Computed values

Crystal & Space group & Case & Functional & Remark & Result & experimental value \\
\hline
Ca3Mn2O8 & R-3m & - & PBEsol+U & - & electron effective mass 1.53 m_e & - \\
PbSb₄Te₇ & P3̄m1, #164 & - & HSE06@PBE & doubtful: the step to a band edge, which was taken from another method's bands, may not hold here & computed band gap 0.2 eV & - \\
ZrIr3Si3Ge & Pm & - & PET-MAD-S 1.6 (machine-learned potential) & - & formation energy -0.6 eV/atom & - \\
GeHf₂O₈Si & I4̄, #82 & (001) biaxial strain, ε = +1.6% & LAK & - & computed band gap 5.3 eV & - \\
β-AlLi & - & (111) biaxial strain, ε = -2% & PBE & - & density of states within about 0.2 eV of the Fermi level 0.171 states/eV per atom; mean Fermi velocity 5.586 10⁵ m/s; energy relative to the unstrained cell 5.401 meV/atom; mean in-plane stress, positive in tension -2.882 GPa & - \\
N₃Nb₂Ta & Cm, #8 & (001) biaxial strain, ε = -0.8% & r2SCAN & - & density of states within about 0.2 eV of the Fermi level 0.055 states/eV per atom; energy relative to the unstrained cell 3.343 meV/atom; mean in-plane stress, positive in tension -5.948 GPa & - \\
Al₂BiLaO₆ & R32, #155 & - & PBE & - & electron effective mass 0.32 m_e & - \\
AgIn & C2/m, #12 & - & PBE & doubtful: it includes the strain energy of another functional's geometry & energy relative to the R-3m order -2.512 meV/atom & - \\
MoSe₄W & - & sheet, both in-plane lattice constants changed by -1% & GFN1-xTB (tight binding) & without LO-TO splitting & highest zone-center phonon 312 cm-1 & - \\
AsGa₃PSb & Imm2, #44 & - & PET-OMAD-S+D3(BJ) (machine-learned potential) & - & shear modulus (Hill average) 35.27 GPa; Young's modulus (Hill average) 90.19 GPa; Poisson's ratio (Hill average) 0.278; Vickers hardness (empirical estimate) 5.326 GPa; longitudinal speed of sound in a polycrystal 4.657 km/s; transverse speed of sound in a polycrystal 2.581 km/s & - \\
Ag₂Cu₂OS & Cmm2, #35 & - & PBE & - & hole mass (harmonic mean over directions) 0.389 m_e & - \\
Mo₂S₃Se & Pmm2, #25 & (010) biaxial strain, ε = +3.6% & PET-OMat-S+D3(BJ) (machine-learned potential) & - & volume 19 Å³/atom & - \\
Ge₂Sb₂Se₅ & Cm, #8 & - & PET-OMAD-S (machine-learned potential) & - & volume 25 Å³/atom & - \\
Ba₂O₆PbSn & Fm3̄m, #225 & - & SevenNet-l3i5+D3(BJ) (machine-learned potential) & without LO-TO splitting & highest zone-center phonon 671 cm-1 & - \\
Ge₂Pt₃SiTi₃ & P3m1, #156 & (0001) biaxial strain, ε = -0.5% & PBE & - & strain normal to the (0001) plane 0.381 % & - \\
LaY4N5 & R-3m & - & PET-MAD-S 1.6 (machine-learned potential) & - & elastic constant C44 109.3 GPa & - \\
RhPt & R-3m & - & PBEsol & without LO-TO splitting & highest zone-center phonon 232 cm-1 & - \\
CaO₃Ti & P4mm, #99 & - & MACE-MPA-0 (machine-learned potential) & - & volume 13 Å³/atom & CaO3Ti (Pnma): volume 11.17 Å³/atom (298 K, diffraction) \\
AsV & P6₃/mmc, #194 & - & PBE & - & volume 15 Å³/atom & - \\
NbWMo & P3m1 & -2% biaxial strain in the (0001) plane & PET-OMat-S (machine-learned potential) & - & energy relative to the unstrained cell 12.61 meV/atom; mean in-plane stress, positive in tension -6.194 GPa & - \\
AlAs₃Mn₂ & P6̄m2, #187 & - & PBEsol & - & density of states within about 0.2 eV of the Fermi level 0.665 states/eV per atom; largest spin moment on one atom 2.879 μB & - \\
Mo₂NbS₄SeTe & - & sheet & PBEsol & - & density of states within about 0.2 eV of the Fermi level 0.396 states/eV per atom & - \\
Fe₅Ni₃ & Cmmm, #65 & (100) biaxial strain, ε = -2.4% & LDA & - & density of states within about 0.2 eV of the Fermi level 1.455 states/eV per atom; spin polarisation near the Fermi level 10.64 %; largest spin moment on one atom 1.639 μB; energy relative to the unstrained cell 20.83 meV/atom; mean in-plane stress, positive in tension -13.75 GPa & - \\
ilmenite-type O₃SiZn & R3̄, #148 & - & PBEsol & without LO-TO splitting & highest zone-center phonon 767 cm-1 & - \\
CoFe₄Ni₃ & P4mm, #99 & - & PET-OMat-S (machine-learned potential) & - & elastic constant C11 308.0 GPa; elastic constant C12 55.23 GPa; elastic constant C13 129.7 GPa; elastic constant C33 251.7 GPa; elastic constant C44 76.25 GPa & - \\
AlGaIn₂N₄ & R3m, #160 & - & LDA & doubtful: it includes the strain energy of another functional's geometry & formation energy -0.6 eV/atom & - \\
PtSi3P2 & P1 & - & r2SCAN & - & lattice constant a 4.867 Å; lattice constant b 5.504 Å; lattice constant c 8.104 Å; density 5.508 g/cm³; mean distance to the nearest neighbour 2.289 Å & - \\
Ga₈GeO₁₆Sn & P1̄, #2 & -3% biaxial strain parallel to (010), zero out-of-plane strain & PBEsol & - & mean in-plane stress, positive in tension -14.34 GPa & - \\
Ga₅N₆Sc & R3, #146 & - & r2SCAN & - & elastic Debye temperature 584.0 K & - \\
AgPtTa₃W₃ & Pmmm, #47 & (001) biaxial strain, ε = -2.25% & rev-vdW-DF2 & - & density of states within about 0.2 eV of the Fermi level 0.836 states/eV per atom & - \\
Al₁₂W & Im3̄, #204 & - & PBE & - & density of states within about 0.4 eV of the Fermi level 0.324 states/eV per atom & - \\
NbN & I41md & -1.5% biaxial strain in the (001) plane & PBE & - & energy relative to the unstrained cell 12.51 meV/atom; mean in-plane stress, positive in tension -12.24 GPa & - \\